Simulation summary

Task: estimate the DFT (PBEsol) result for NiCuAl5 (R3m).
Answer: volume 14.2 Å³ per atom

Task: estimate the DFT (PBE) result for FeNiCdZn (Pmm2) (+1.2% biaxial strain in the (001) plane).
Answer: volume 14.5 Å³ per atom

Task: estimate the MACE-MPA-0 (machine-learned potential) result for LuGa<sub>2</sub>AlO<sub>6</sub> (#146).
Answer: volume 10.4 Å³ per atom

Task: estimate the Stillinger-Weber (force field) result for sphalerite-type cadmium(II) telluride (-1% biaxial strain in the (001) plane).
Answer: volume 33.6 Å³ per atom
Experimentally, unstrained CdTe (F-43m) has a volume of 34.01 Å³/atom (diffraction).